Task: estimate the PET-OMat-S (machine-learned potential) result for W3AlC2 in P63/mmc.
Answer: cell volume per atom 12.5 Å³ per atom

Q: What does rigid-ion Morse (force field) give for BaCaTi2O6 in P4/mmm, #123 ((001) in-plane biaxial strain of +1.5%)?
A: The cell volume per atom is 12.3 Å³ per atom.

Experiment gives unstrained KRu4O8 (I4/m) a volume of 11.72 Å³/atom (diffraction).
Q: What does PBE give for hollandite KRu4O8 (+0.5% [001] uniaxial strain)?
A: The cell volume per atom is 12.0 Å³ per atom.

Task: estimate the PBE result for AuInSeTe in P3m1, #156 (8 GPa).
Answer: cell volume per atom 27.5 Å³ per atom

Q: What does LDA give for ZnSnO2 in I4mm, #107?
A: The cell volume per atom is 15.5 Å³ per atom.

Task: estimate the PET-OMAD-S (machine-learned potential) result for Ga3Al3N5As in Cm, #8.
Answer: cell volume per atom 12.5 Å³ per atom

When unstrained SiO2 (P63/mmc) is measured, the volume is 15.23 Å³/atom (diffraction).
Task: estimate the non-SCC DFTB (tight binding) result for high tridymite (SiO2) ((0001) in-plane biaxial strain of +2%).
Answer: cell volume per atom 16.6 Å³ per atom

Task: estimate the rev-vdW-DF2 result for MoReSe4 in P-6m2, #187 (1.5 GPa).
Answer: cell volume per atom 19.6 Å³ per atom

Q: What does PET-OMat-S+D3(BJ) (machine-learned potential) give for Bi2OS2 in P4/nmm, #129?
A: The cell volume per atom is 21.6 Å³ per atom.

Task: estimate the PET-OMat-S (machine-learned potential) result for Ag2Cu3NiSn2 in Pm, #6 ((001) in-plane biaxial strain of -3.6%).
Answer: cell volume per atom 15.7 Å³ per atom

Task: estimate the PBE result for Hf9V3WAs in P63/mmc, #194.
Answer: cell volume per atom 19.7 Å³ per atom

Q: What does rev-vdW-DF2 give for ZrPt2Se6 in P-3m1, #164 ((0001) in-plane biaxial strain of +2.4%)?
A: The cell volume per atom is 22.8 Å³ per atom.

Task: estimate the PBEsol result for Pb6S3Se2Te in P4/mmm, #123 (0.5 GPa).
Answer: cell volume per atom 27.7 Å³ per atom

Task: estimate the PBEsol result for Cd6Se5Te in Cm, #8 ((010) in-plane biaxial strain of +1.5%).
Answer: cell volume per atom 29.6 Å³ per atom

Task: estimate the PBE+D4 result for GaAlNSb in R3m.
Answer: cell volume per atom 18.0 Å³ per atom

Q: What does PET-OMat-S (machine-learned potential) give for NbMoO5 in I4mm, #107 (5 GPa)?
A: The cell volume per atom is 18.0 Å³ per atom.